First-principles data

As measured, MgGeN2 (Pna21) has a band gap of 4.28 eV (film, optical transmittance). Cd substituting for Ge in orthorhombic MgGeN2 [Pna21] (1 in 8) was studied in DFT-HSE06, where its calculated largest eigenvalue gap in the neighborhood of the Fermi level equals 2.376 eV, its calculated energy of the lowest unoccupied state relative to the highest occupied state equals 0.757 eV, its total magnetization of the cell equals 2 μB and its maximum local spin moment equals 0.426 μB. A free-standing 2D crystal of Mo₂S₂SeTe was studied in DFT (LDA) (remark: doubtful), where its electron affinity χ equals 3.84 eV. Within DFT (LDA), O substituting for N (site 1 of 2) in Zr3CN2 [P-6m2] (1 in 12) (remark: doubtful: it includes the strain energy of another functional's geometry) is found to have a substitutional energy of -1.79 eV. Within r²SCAN+D3(BJ)-ATM, a free-standing 2D crystal of monoclinic PdNb₂Te₆ [C2/m, monoclinic] (1 layer) is found to have a WF of 4.82 eV. monoclinic Ga₄AlP₃Sb₂ (010) [Cm, monoclinic] (8.1 Å film) was studied in DFT-r2SCAN, where its E_surf equals 0.68 J/m2. Within DFT-PBEsol, tetragonal Fe₂ZnAl (100) [I-4m2, tetragonal] (7.2 Å film) is found to have a calculated VBM–CBM gap of 0.00 eV. orthorhombic Ca₂IrPdZn (100) [Imm2, orthorhombic] (4.2 Å film) was studied in PET-MAD-S 1.6 (machine-learned potential), where its E_surf equals 1.17 J/m2. monoclinic Mn₂TiS₄ (010) [C2/m, monoclinic] (8.2 Å film) was studied in DFT-HSE06 (remark: doubtful: it includes the strain energy of another functional's geometry), where its E_surf equals 0.10 J/m2.